potassium copper rhodium chloride K₂CuRhCl₆ (Fm3̄m, #225); r2SCAN+rVV10; heat of formation -1.43 eV per atom
T′-samarium copper oxide (I4/mmm, #139); r²SCAN; heat of formation -2.90 eV per atom
RbVF3 (Pm-3m); HSE; heat of formation -3.13 eV per atom
intermetallic La₂Pt₂Sn (P4/mbm, #127); r²SCAN; heat of formation -1.19 eV per atom
NaBe4P3 (P4/mmm); r2SCAN+rVV10; heat of formation -0.41 eV per atom
intermetallic BaMg₅Bi₄ (P3̄m1, #164); r²SCAN; heat of formation -0.55 eV per atom
K₃P₂Cl₉ (P321, #150); GGA-PBE; heat of formation -1.23 eV per atom
cuprostibite (dicopper antimonide); r²SCAN; heat of formation 0.03 eV per atom [experimental value: formation enthalpy = -12 kJ/mol (thermochemical compilation)]
thallium lutetium scandium oxide TlLu₆Sc₅O₁₈ (Pc, #7); HSE; heat of formation -3.38 eV per atom
strontium fluorosilicate (SrSiF₆) (I4/m, #87); GGA-PBE; heat of formation -3.50 eV per atom
rhenium manganese silicide ReMnSi (Pnma, #62); r²SCAN; heat of formation -0.27 eV per atom
LiTaWO6 (Cmm2); r²SCAN; heat of formation -2.62 eV per atom
Ta₃W₂Si₃C (P6₃/mcm, #193); r²SCAN; heat of formation -0.47 eV per atom
sodium gold scandium oxide NaAuSc₂O₄ (P3̄m1, #164); r²SCAN; heat of formation -2.77 eV per atom
titanium(III) chloride (TiCl₃) (P1̄, #2); r2SCAN+rVV10; heat of formation -1.90 eV per atom [experimental value: TiCl3 (phase not stated): formation enthalpy = -172.3 kcal/mol (298 K, reduction equilibria)]
Hf3CuAu2In3 (I-4m2); r²SCAN; heat of formation -0.41 eV per atom
MnFeScO4 (P4122); r²SCAN; heat of formation -2.53 eV per atom
caesium telluride (Cs₂Te) (P6̄2m, #189); r²SCAN; heat of formation -1.24 eV per atom [experimental value: Cs2Te (Pnma): formation enthalpy = -363 kJ/mol (at 298.15 K, by solution calorimetry)]
Y2Te3 (Pnma); r2SCAN+rVV10; heat of formation -1.66 eV per atom
intermetallic NpPtBi (F4̄3m, #216); r²SCAN; heat of formation -0.91 eV per atom
TlBi2BS5 (P21/m); r2SCAN+rVV10; heat of formation -0.48 eV per atom
intermetallic Pt₃In₇ (Im3̄m, #229); r²SCAN; heat of formation -0.54 eV per atom
intermetallic LuNiSn (P6̄2m, #189); GGA-PBE; heat of formation -0.63 eV per atom
potassium tetrachloromanganate(II) (K₂MnCl₄) (P2₁/m, #11); r2SCAN+U+rVV10; heat of formation -1.96 eV per atom